- montroydite (HgO) [Pnma]: rVV10 cell volume per atom 17.1 Å^3/atom; vs experiment: volume = 16.07 Å³/atom (diffraction)
- CsZnSb [P-6m2]: SCAN0 calculated energy gap 1.77 eV
- Bi4Al3N7 [R3m]: DFT-PBEsol density 9.371 g/cm^3, average distance from each atom to its closest neighbor 2.237 Å, length of lattice vector a 3.216 Å, c-axis lattice parameter 60.25 Å, mean distance d_avg of the 6 nearest atoms from the Bi site 2.529 Å
- Zn6S3Te2Se [C2]: AM05 E_form -0.51 eV atom⁻¹
- Hf2TaCN2 [I4mm]: MS2 (remark: doubtful: it includes the strain energy of another functional's geometry) E_form -1.32 eV atom⁻¹
- CdBeSSe [P3m1]: r2SCAN+D3(BJ) electron effective mass m* 0.25 m0
- Sr2TeI2 [P-3m1]: PET-MAD-S 1.6+D3(BJ) (machine-learned potential) cell volume per atom 41.4 Å^3/atom
- NdRh2Pt3 [Cmmm]: r2SCAN-L magnetic moment per atom 0.51 μ_B/atom
- Ag3VS3Se [R3m]: DFT-r2SCAN length of lattice vector a 8.649 Å, c-axis lattice parameter 10.11 Å, density 4.179 g/cm^3, average distance from each atom to its closest neighbor 2.342 Å
- AgAuInBS4 [I-4]: DFT-HSE06 calculated energy gap 1.70 eV
- NbCu [P4/mmm]: mBEEF E_form 0.06 eV atom⁻¹
- MgLaAg2 [R-3m]: TPSS cell volume per atom 23.7 Å^3/atom
- TiRhCu2 [P4/mmm]: WC calculated energy gap 0.00 eV
- Ga2SiGeTe2 [Cm]: SCAN+rVV10 cell volume per atom 27.1 Å^3/atom
- Rb3Ag3Sb2 [R-3m]: PBEsol+D3 (remark: doubtful) electron effective mass m* 0.33 m0
- Sr2Mg3O5 [Immm], uniaxial strain ∥ [001]: +1.6%, transverse dimensions constant: DFT-HSE06 lowest Γ-point phonon frequency excluding acoustic modes (imaginary reported as negative) -99.90 cm⁻¹
- VWO5 [Amm2]: SCAN electronic density of states near the Fermi level (within about 0.2 eV) 0.192 states/eV per atom, spin polarization near the Fermi level 85.57 %, largest atomic spin magnetic moment 0.976 Bohr magnetons
- TiPtS2Se2 [P3m1], -2% uniaxial strain along [1-100]: TM electronic density of states near the Fermi level (within about 0.2 eV) 0.138 states/eV per atom
- LaSn2 [I41/amd]: DFT-HSE06 (remark: without LO-TO splitting) highest Γ-point phonon frequency 174 cm⁻¹
- Mg6Ga3Si2Ge [C2]: AM05 (remark: doubtful: it includes the strain energy of another functional's geometry) E_form -0.12 eV atom⁻¹
- MgHgSe2 [P-4m2], biaxial ε_∥ = +1.2%, (001) plane: r2SCAN+SOC energy relative to the unstrained structure 1.028 meV/atom, avg. in-plane stress (+ = tension) 0.502 GPa
- NaLiTa2S4 [P-3m1], biaxial ε_∥ = -1%, (0001) plane: mBEEF cell volume per atom 16.1 Å^3/atom
- Sr2HfZrO6 [Pm]: DFT-PBEsol lowest Γ-point phonon frequency excluding acoustic modes (imaginary reported as negative) 50.34 cm⁻¹
- Li6PO5Cl [F-43m]: DFT-r2SCAN lowest Γ-point phonon frequency excluding acoustic modes (imaginary reported as negative) -99.11 cm⁻¹, one-third of the trace of the high-frequency dielectric tensor 2.593, zero-frequency electronic refractive index (directional average) 1.610, optical birefringence (extraordinary minus ordinary) 0.000